Simulation summary

According to r2SCAN, La2Ni2In (P4/mbm) has a cell volume per atom of 22.5 Å³/atom. At the LDA level, RuVSi (F-43m) (remark: without LO-TO splitting) shows a highest optical phonon frequency at Γ of 299 cm⁻¹. At the PBEsol level, zinc-blende silver(I) bromide shows a θD^el of 94.66 K. In experiments on AgBr (Fm-3m), the Debye temperature is 144 K. At the PBE0@PBE level, cubic potassium fluorosilicate shows a computed band gap of 10.69 eV. Experiment gives it an optical gap of 9.6 eV (powder, 7.3 K, exciton peak in synchrotron VUV luminescence excitation spectrum). At the PBEsol level, Fe6LuGe3Si3 (P-6m2) (FM ordering) shows a formation enthalpy of -0.48 eV per atom. At the SevenNet-l3i5 (machine-learned potential) level, Y2Sc3N5 (R-3m) shows a bulk modulus of 175 GPa. According to PBEsol, RuCdP2 (R3m) (using the ZnRuP2 cell parameters) has a density of states within about 0.2 eV of the Fermi energy of 0.803 states/eV per atom and a mean carrier speed at the Fermi energy of 3.867 10⁵ m/s. According to PBEsol, Nb2ZrHfSi8 (Imm2) has a crystallographic density Dx of 6.108 g/cm^3, an average nearest-neighbor distance ⟨dNN⟩ of 2.537 Å, an a of 3.603 Å, a lattice constant b of 7.239 Å, a c of 14.18 Å and a mean Zr-site bond distance (CN = 10) of 2.764 Å. According to MACE-MPA-0 (machine-learned potential), Y2TaNbO8 (P2) has a cell volume per atom of 12.7 Å³/atom. According to PBEsol, GaSc3O6 (R3) has an average electron effective mass of 1.64 m₀. At the GW (G0W0 from PBEsol) level, FePI (Pmn2_1) (using the FeAsI cell parameters) shows a computed smallest direct gap of 0.370 eV. At the MACE-MPA-0 (machine-learned potential) level, a two-dimensional structure of WS2 (tungsten disulphide) (uniaxially strained by +0.5% along a shortest lattice vector) (remark: without LO-TO splitting) shows a highest optical phonon frequency at Γ of 420 cm⁻¹. According to PBE0@PBE, CaHfO2S (P4/mmm) (at 9 GPa) has a computed band gap of 4.63 eV. At the PBEsol level, GeSiO4 (P2_1/c) (uniaxial strain ∥ [010]: +0.5%) shows a harmonic average of the effective mass of holes over crystal directions of 1.278 m₀, an E_strain of 0.150 meV per atom and a uniaxial stress (tension positive) of 1.223 GPa. According to LDA, Cd3MgCu2O6 (P31m) has a cell volume per atom of 13.4 Å³/atom. According to LDA, CsCl-type cobalt monosilicide (using the CoAl cell parameters) has a c11 of 188.8 GPa, a c12 of 165.8 GPa, a c44 of 50.63 GPa and a polycrystalline Poisson's ratio ν (Hill average) of 0.423.